PtTiGa (space group P63/mmc); HSE06 hybrid DFT (remark: doubtful: it includes the strain energy of another functional's geometry); enthalpy of formation: -0.55 eV per atom
HfVS<sub>2</sub>Se<sub>2</sub> (space group C2/m); rVV10; minimum optical phonon frequency ω<sub>min</sub> at the Γ point (imaginary modes negative): 51.04 1/cm
RbCdSb (space group P63/mmc); PBEsol+D3(BJ) (remark: doubtful: it relaxed to a cell whose proportions differ from the given one's by over 8%; without LO-TO splitting); highest optical phonon frequency at Γ: 182 1/cm
MgHg<sub>2</sub>ZnS<sub>4</sub> (space group R3m); HISS+SOC; computed band gap: 1.97 eV
FrPtF<sub>6</sub> (space group R-3m); r²SCAN-L; volume per atom: 18.3 Å^3/atom
aluminium thiophosphate (AlPS<sub>4</sub>) (space group I-4), biaxially strained by +0.5% in the (001) plane; DFT (PBEsol); E(ε) − E(0): -0.036 meV per atom; average in-plane stress (tensile positive): 0.102 GPa
CsRbLi<sub>2</sub>S<sub>2</sub> (space group P4mm); SG4; elastic constant C<sub>13</sub>: 14.07 GPa; elastic constant C<sub>33</sub>: 25.86 GPa; elastic constant C<sub>44</sub>: 12.83 GPa; Poisson's ratio (Hill): 0.219; v<sub>L</sub> (polycrystal): 3.502 km s⁻¹; transverse acoustic velocity v<sub>T</sub> in polycrystalline form: 2.100 km s⁻¹
TaCr<sub>2</sub>N (space group Cmmm); HSE06 hybrid DFT; compression modulus: 303 GPa
Na<sub>2</sub>YAgI<sub>6</sub> (space group R3); DFT-LDA; volume per atom: 35.3 Å^3/atom
PdNiP (space group P-62m); SCAN+rVV10; volume per atom: 12.2 Å^3/atom
hcp titanium, ε_[0001] = -2%, uniaxial; MS-PBEl; volume per atom: 17.3 Å^3/atom [lab value: unstrained Ti (P63/mmc): volume = 17.64 Å³/atom (diffraction)]
SrAuO<sub>2</sub> (space group R-3m); HSE06 hybrid DFT; volume per atom: 20.0 Å^3/atom
lead titanium oxide (PbTiO<sub>3</sub>) (space group P2<sub>1</sub>/m), biaxially strained by +3% in the (100) plane; DFT (PBEsol); volume per atom: 15.7 Å^3/atom [lab value: unstrained PbTiO3 (P4mm): volume = 12.62 Å³/atom (298 K, diffraction)]
rhombohedral barium titanium oxide, biaxially strained by +2.4% in the (0001) plane; PET-OMAD-S (machine-learned potential); volume per atom: 13.3 Å^3/atom [lab value: unstrained BaTiO3 (R3m): volume = 12.84 Å³/atom (diffraction)]
GeSi<sub>9</sub> (space group Imm2); DFT (PBEsol); D<sub>calc</sub>: 2.662 g cm⁻³; average nearest-neighbor distance: 2.356 Å; a: 3.859 Å; cell length b: 19.29 Å; lattice constant c: 5.455 Å; mean bond length between the Ge site and its 4 nearest neighbours: 2.392 Å
InAl2Te3 (space group C2/m); r²SCAN+D4; enthalpy of formation: -0.45 eV per atom
Ni<sub>2</sub>Al<sub>3</sub> (space group I4/mmm); r2SCAN meta-GGA; minimum optical phonon frequency ω<sub>min</sub> at the Γ point (imaginary modes negative): 152.4 1/cm
AlB2-type TiB2 (space group P6/mmm); HSE06 hybrid DFT; minimum optical phonon frequency ω<sub>min</sub> at the Γ point (imaginary modes negative): 536.4 1/cm
vanadium(IV) sulfide (VS<sub>2</sub>) (space group R-3m), biaxially strained by +1.6% in the (0001) plane; rVV10; net magnetic moment μ: 0.21 μB per atom
TaSiC<sub>2</sub> (space group P6<sub>3</sub>mc); SevenNet-l3i5 (machine-learned potential); minimum optical phonon frequency ω<sub>min</sub> at the Γ point (imaginary modes negative): 53.91 1/cm
sodium bismuth disulfide (NaBiS<sub>2</sub>) (space group R-3m); DFT (PBEsol); a: 4.014 Å; lattice constant c: 20.17 Å; D<sub>calc</sub>: 5.240 g cm⁻³; average nearest-neighbor distance: 2.841 Å; average distance between Bi and its 6 nearest neighbours: 2.819 Å
Rh<sub>3</sub>Ir (space group Pm-3m), ε_[001] = -1.5%, uniaxial; optB88-vdW; computed band gap: 0.00 eV
Ga<sub>3</sub>NAs<sub>2</sub> (space group P3m1), (10-10) in-plane biaxial strain of +2.4%, no out-of-plane cell relaxation; MACE-MPA-0 (machine-learned potential); minimum optical phonon frequency ω<sub>min</sub> at the Γ point (imaginary modes negative): 55.89 1/cm
Mg<sub>2</sub>Al<sub>2</sub>S<sub>3</sub>Te<sub>2</sub> (space group P-3m1), 1.5 GPa; HSE06+D3; volume per atom: 22.9 Å^3/atom
MgYCo4 (space group F-43m); r2SCAN meta-GGA; volume per atom: 14.4 Å^3/atom
Sc<sub>2</sub>PtAg (space group P4/mmm); HSE12s; compression modulus: 103 GPa
LuScTi<sub>4</sub>Co<sub>6</sub> (space group I4/mmm), 2.5 GPa; r2SCAN meta-GGA; net magnetic moment μ: 0.35 μB per atom
Y<sub>2</sub>Se<sub>2</sub>Te (space group Immm); DFT (PBEsol); enthalpy of formation: -1.73 eV per atom
BaSrPb (space group F-43m); HSE06 hybrid DFT; average electron effective mass: 0.13 m₀
Y<sub>3</sub>Cu<sub>2</sub>Ag (space group P4/mmm); PET-MAD-S 1.6 (machine-learned potential); minimum optical phonon frequency ω<sub>min</sub> at the Γ point (imaginary modes negative): 58.11 1/cm
ScAlN<sub>2</sub> (space group Pmc2<sub>1</sub>), ε_[010] = +0.75%, uniaxial; PET-MAD-S 1.6 (machine-learned potential) (remark: doubtful: it relaxed to a cell whose proportions differ from the given one's by over 8%); mean κ<sub>lat</sub> (T = 300 K): 49.46 W/m-K; lattice thermal conductivity (κ<sub>xx</sub> + κ<sub>yy</sub> + κ<sub>zz</sub>)/3 at room temperature with one isotope per element: 49.48 W/m-K
YScAg2 (space group P4/mmm); r2SCAN meta-GGA; enthalpy of formation: -0.30 eV per atom